Calculated properties

| Formula | Space group | System | Functional | Result | expt. |
|---|---|---|---|---|---|
| orthorhombic ReNb₂WSe₈ | Pmm2 | - | BEEF-vdW | V/N 23 Å³/atom | - |
| hexagonal CaF₂ (calcium fluoride) | P6₃/mmc | at 8 GPa | PBEsol | calculated minimum direct energy gap 6.361 eV | CaF2 (fluorite, Fm-3m) at ambient pressure: smallest direct gap = 11.7 eV (single crystal, Γ15-Γ1 interband transition, above exciton peak, reflection spectra) |
| tetragonal Sr₂SiO₄ (strontium orthosilicate) | I4/mmm | - | PBEsol | frequency of the lowest Γ-point optical mode (negative values denote imaginary frequencies) 146.5 cm^-1; ⟨ε_∞⟩ 3.851; mean long-wavelength refractive index 1.962; optical anisotropy Δn (n_e − n_o) -0.011 | Sr2SiO4 (phase not stated): refractive index = 1.727 (at 656.3 nm, middle principal value) |
| tetragonal Lu₅Se₄S | I4/mmm | -1% (001) biaxial strain | r2SCAN | strain perpendicular to the (001) plane 0.930 % | - |
| trigonal HfMo₃Se₂Te₆ | P3m1 | +2.4% [0001] uniaxial strain, lateral dimensions fixed | v2-sregTM | near-Fermi-level density of states (DOS, window half-width ≈ 0.4 eV) 0.257 states/eV per atom | - |
| C18H12N4 | P-1 | - | HSE06+D3 | unit cell dimension a 6.402 Å; b lattice parameter 7.489 Å; lattice constant c 8.149 Å; density 1.282 g/cm³; ⟨d_NN⟩ 1.140 Å; shortest H–neighbor distance in the first coordination shell 1.081 Å | a = 6.389, b = 7.608, c = 8.311 Å (single crystal, 295 K, single-crystal X-ray diffraction, on the paper's own axes) |
| cubic Ru₇Co | Fm-3m | - | r2SCAN | V/N 13 Å³/atom | - |
| hexagonal Ni₅Si | P-62m | - | MACE-MPA-0 (machine-learned potential) | V/N 11 Å³/atom | - |